orthorhombic Bi₃Rh (Pnma, orthorhombic)
functional: r²SCAN
atomic volume: 25.7 Å³/atom

orthorhombic AgRb₂F₄ (Cmce, orthorhombic)
functional: r²SCAN
maximum atomic magnetic moment μ_max: 0.57 μB
magnetic polarization J: 0.09 T
energy advantage of parallel spin alignment over the best alternative arrangement: 1 meV per magnetic atom

monoclinic VIrO₄ (Pc, monoclinic)
functional: HSE
calculated VBM–CBM gap: 0.58 eV

monoclinic Na₂H₃F₅ (Cm, monoclinic)
functional: HSE
formation enthalpy: -2.19 eV atom⁻¹

hexagonal SnCuLa (P6₃/mmc, hexagonal)
functional: r²SCAN
density: 7.06 g/cc
E_compound − E_competing phases: -50 meV per atom
cohesive energy per atom: 4.36 eV atom⁻¹
density of states at the Fermi level: 0.17 per eV per atom

hexagonal BeNi₃Sc₂ (P6₃/mmc, hexagonal)
functional: r²SCAN
calculated VBM–CBM gap: 0.00 eV

Rb2NaCrF6 (Fm-3m)
functional: the calculation of magnetocrystalline anisotropy (cubic symmetry alone, to second order)
K (self-consistent r2SCAN+SOC): 0.00 MJ/m³
self-consistent r2SCAN magnetic anisotropy energy per magnetic atom: 0.000 meV
magnetocrystalline anisotropy field from self-consistent r2SCAN calculations: 0.0 T
theoretical maximum BH product from self-consistent r2SCAN calculations: 0 kJ/m³
magnetic hardness parameter κ (self-consistent r2SCAN): 0.00

cubic Ca₃NF₃ (Pm3̄m, cubic)
functional: HSE
calculated minimum direct energy gap: 3.40 eV

monoclinic As₃PTe₂S₃ (P2₁/m, monoclinic)
functional: r²SCAN+D4
density: 3.91 g/cc

colquiriite AlCaLiF₆
functional: r²SCAN
shear modulus μ: 39 GPa
Young modulus: 100 GPa
expt.: Young's modulus = 96 GPa (trigonal, 300 K)

CaZrNb2N4 (Pnnm)
functional: r²SCAN
net magnetization: 0.00 μB/atom

body-centered cubic V
functional: GGA-PBE
bulk modulus K: 184 GPa
expt.: bulk modulus = 162 GPa